Simulation summary

Q: What does MACE-MPA-0 (machine-learned potential) give for ordered KTa0.5Nb0.5Se3 (space group Fm-3m, No. 225) (at p = 4 GPa)?
A: The volume is 25.4 Å³ per atom.

Q: What does GGA-PBE give for palladium dioxide (PdO2) (space group I4_1/amd, No. 141)?
A: The volume is 12.9 Å³ per atom.

Q: What does GGA-PBEsol give for Ba2InSbSe5 (space group Cmc2_1, No. 36)?
A: The volume is 29.2 Å³ per atom.
In experiments on Ba2InSbSe5 (Cmc21), the volume is 29.56 Å³/atom (153 K, diffraction).

Task: estimate the LDA result for ordered PbTi0.5Hf0.5O3 (space group Pmm2, No. 25).
Answer: volume 13.0 Å³ per atom

Task: estimate the GGA-PBE result for hcp copper (space group P6_3/mmc, No. 194) ((0001)-plane biaxial strain: +2%).
Answer: volume 12.2 Å³ per atom
When unstrained Cu (Fm-3m) is measured, the volume is 11.49 Å³/atom (180 K, diffraction).

Task: estimate the GGA-PBE result for ordered Ga0.2Al0.8P0.2As0.8 (space group R3m, No. 160).
Answer: volume 23.0 Å³ per atom

Q: What does LDA give for ordered BaZr0.5Ti0.5O3 (space group P4mm, No. 99)?
A: The volume is 13.4 Å³ per atom.

Q: What does GGA-PBEsol give for BaCaHf2O6 (space group Pm) (+0.75% uniaxial strain along [010])?
A: The volume is 14.1 Å³ per atom.

Q: What does GGA-PBEsol give for ordered CuTe0.5Se0.5 (space group P-6m2, No. 187)?
A: The volume is 18.0 Å³ per atom.

Task: estimate the r²SCAN result for NbBi2O6 (space group Pbca) (at 5 GPa).
Answer: volume 12.8 Å³ per atom
Experimentally, NbBi2O6 (Pbca) at ambient pressure has a volume of 13.63 Å³/atom (295 K, diffraction).

Q: What does GGA-PBEsol give for SnZn2O3 (space group P6_3mc, No. 186)?
A: The volume is 13.9 Å³ per atom.

Q: What does PET-OMat-S (machine-learned potential) give for PtRu2GaAl2 (space group Cmmm, No. 65) (at p = 5 GPa)?
A: The volume is 13.6 Å³ per atom.

Q: What does r²SCAN give for aluminum nitride (AlN)?
A: The volume is 10.4 Å³ per atom.
Experiment gives AlN (P63mc) a volume of 10.43 Å³/atom (diffraction).

Task: estimate the rev-vdW-DF2 result for Mn2Sb2O5 (space group P-3m1) (at 1.5 GPa).
Answer: volume 13.3 Å³ per atom

Q: What does GGA-PBEsol give for ordered Sn0.75Ge0.25Te0.75Se0.25 (space group R3m, No. 160) ((0001)-plane biaxial strain: -2%)?
A: The volume is 28.9 Å³ per atom.

Q: What does r2SCAN+D3(BJ) give for ordered In0.5Ga0.5P0.5As0.5 (space group P3m1, No. 156) ((0001)-plane biaxial strain: +2%)?
A: The volume is 24.7 Å³ per atom.

Q: What does AM05 give for TaMoC2 (space group P4/mmm, No. 123) (-2% axial strain in the [110] direction)?
A: The volume is 10.4 Å³ per atom.

Task: estimate the GGA-PBE result for zinc-blende boron phosphide ((111)-plane biaxial strain: -1.5%).
Answer: volume 11.4 Å³ per atom
Experimentally, unstrained BP (F-43m) has a volume of 11.68 Å³/atom (diffraction).

Task: estimate the SevenNet-l3i5 (machine-learned potential) result for Cu2NiBi (space group Fm-3m, No. 225).
Answer: volume 15.4 Å³ per atom

Task: estimate the PET-OMAD-S+D3(BJ) (machine-learned potential) result for ordered Al0.25In0.75N (space group Cm, No. 8) ((010)-plane biaxial strain: -0.75%).
Answer: volume 13.8 Å³ per atom

Q: What does vdW-DF-C09 give for Ba2ZrNbO6 (space group P4/mmm)?
A: The volume is 14.2 Å³ per atom.

Q: What does PBE+D3(BJ) give for ZrTiSn2S8 (space group P2/m) (-0.8% biaxial strain in the (001) plane)?
A: The volume is 21.2 Å³ per atom.

Task: estimate the GGA-PBEsol result for CrMoN2 (space group P-3m1, No. 164) (+0.75% axial strain in the [1-100] direction).
Answer: volume 8.9 Å³ per atom

Task: estimate the GFN1-xTB (tight binding) result for GeSi7 (space group R3m).
Answer: volume 22.2 Å³ per atom

Task: estimate the GGA-PBE result for distrontium iridium tetroxide (Sr2IrO4) (space group I4/mmm, No. 139).
Answer: volume 14.3 Å³ per atom
When Sr2IrO4 (I41/acd) is measured, the volume is 13.89 Å³/atom (diffraction).

Task: estimate the vdW-DF-cx result for SnMgS2 (space group P4mm, No. 99).
Answer: volume 23.9 Å³ per atom

Q: What does GGA-PBE give for ordered SnSi2.5Ge2.5C (space group R3m, No. 160) (+2% axial strain in the [0001] direction)?
A: The volume is 20.7 Å³ per atom.

Q: What does GGA-PBEsol give for Ta3TiC4 (space group Cmmm, No. 65)?
A: The volume is 10.7 Å³ per atom.

Task: estimate the GGA-PBEsol result for Sc4O3S3 (space group P2/m).
Answer: volume 15.3 Å³ per atom

Q: What does PET-MAD-S 1.6+D3(BJ) (machine-learned potential) give for Cs2PbCdCl6 (space group P4/mmm) (+0.5% biaxial strain in the (001) plane)?
A: The volume is 32.6 Å³ per atom.

Task: estimate the MACE-MPA-0 (machine-learned potential) result for Y2Sc2InN5 (space group I4mm).
Answer: volume 13.2 Å³ per atom

Task: estimate the GGA-PBE result for ZnIn6SnN8 (space group P3m1, No. 156).
Answer: volume 15.4 Å³ per atom